{"compound": "orthorhombic SnSiO4", "space_group": "No. 30", "method": "SevenNet-0+D3(BJ) (machine-learned potential)", "average volume per atom [Å^3/atom]": 10}
{"compound": "monoclinic PbCl2 (lead dichloride)", "space_group": "No. 11", "system": "ε_biax = +1.5% in the (100) plane", "experiment": "unstrained PbCl2 (Pnma): volume 25.91 Å³/atom (diffraction)", "method": "PBEsol", "average volume per atom [Å^3/atom]": 29}
{"compound": "hexagonal TaC (tantalum monocarbide)", "space_group": "No. 189", "experiment": "TaC (Fm-3m): volume 11.04 Å³/atom (diffraction)", "method": "HSE12", "average volume per atom [Å^3/atom]": 12}
{"compound": "rhombohedral InGa4PAs4", "space_group": "No. 160", "method": "HSEsol", "average volume per atom [Å^3/atom]": 23}
{"compound": "rhombohedral InAl4AsSb4", "space_group": "No. 160", "system": "uniaxial [11-20] strain of +0.75%", "method": "PBEsol", "average volume per atom [Å^3/atom]": 29}
{"compound": "In2GaBSb2P2", "space_group": "Pmm2", "method": "r2SCAN-L", "average volume per atom [Å^3/atom]": 24}
{"compound": "Ta2Se", "space_group": "P4/nmm", "system": "+3% biaxial strain in the (001) plane", "experiment": "unstrained Ta2Se (P4/nmm): volume 18.67 Å³/atom (diffraction)", "method": "vdW-DF", "average volume per atom [Å^3/atom]": 22}
{"compound": "tetragonal Ta4Au", "space_group": "No. 87", "system": "ε_biax = +1% in the (110) plane", "method": "r2SCAN", "average volume per atom [Å^3/atom]": 18}
{"compound": "rhombohedral LaPd2In", "space_group": "No. 166", "experiment": "LaPd2In (P63/mmc): volume 21.84 Å³/atom (293 K, diffraction)", "method": "LDA", "average volume per atom [Å^3/atom]": 21}
{"compound": "rhombohedral Sr3Zn3BiAs2H3", "space_group": "No. 146", "system": "under an applied pressure of 7.5 GPa", "method": "mBEEF", "average volume per atom [Å^3/atom]": 18}
{"compound": "hexagonal Mg3CuNi2In3", "space_group": "No. 189", "method": "r2SCAN+rVV10", "average volume per atom [Å^3/atom]": 17}
{"compound": "trigonal MgHgZn2S4", "space_group": "No. 156", "method": "PBEsol", "average volume per atom [Å^3/atom]": 21}
{"compound": "tetragonal Y3Au2Ga", "space_group": "No. 123", "method": "BLYP", "average volume per atom [Å^3/atom]": 24}
{"compound": "monoclinic K2PbHfTe4", "space_group": "No. 10", "system": "under an applied pressure of 1 GPa", "method": "PET-OMAD-S (machine-learned potential)", "average volume per atom [Å^3/atom]": 33}
{"compound": "rhombohedral CdBe4S2Se3", "space_group": "No. 160", "method": "LDA", "average volume per atom [Å^3/atom]": 17}
{"compound": "monoclinic RhNiAl2", "space_group": "No. 8", "method": "MACE-MPA-0 (machine-learned potential)", "average volume per atom [Å^3/atom]": 13}